DFT results

Formula  Space group  Case  Theory  Remark  Result  expt.
GeSi4  R-3m  -  optB88-vdW  -  volume 21 Å³ per atom  -
ScBiFe2O6  R3  spins ferromagnetic  LAK  doubtful: it includes the strain energy of another functional's geometry  formation energy -2.0 eV per atom  -
α-Ti  -  -  LDA  -  density of states within about 0.2 eV of the Fermi level 1.083 states/eV per atom; mean Fermi velocity 2.699 10⁵ m/s; Drude plasma energy (mean over directions) 4.064 eV; Drude plasma energy (in the basal plane) 4.026 eV; Drude plasma energy (along c) 4.140 eV; resistivity times mean free path, ρλ (mean over directions) 10.88 10⁻¹⁶ Ω m²  plasma energy = 2.52 eV (Drude fit by eye to infrared optical constants)
rhombohedral Al2PAs  R3m, no. 160  -  PBE  -  mean electron effective mass 0.32 electron masses  -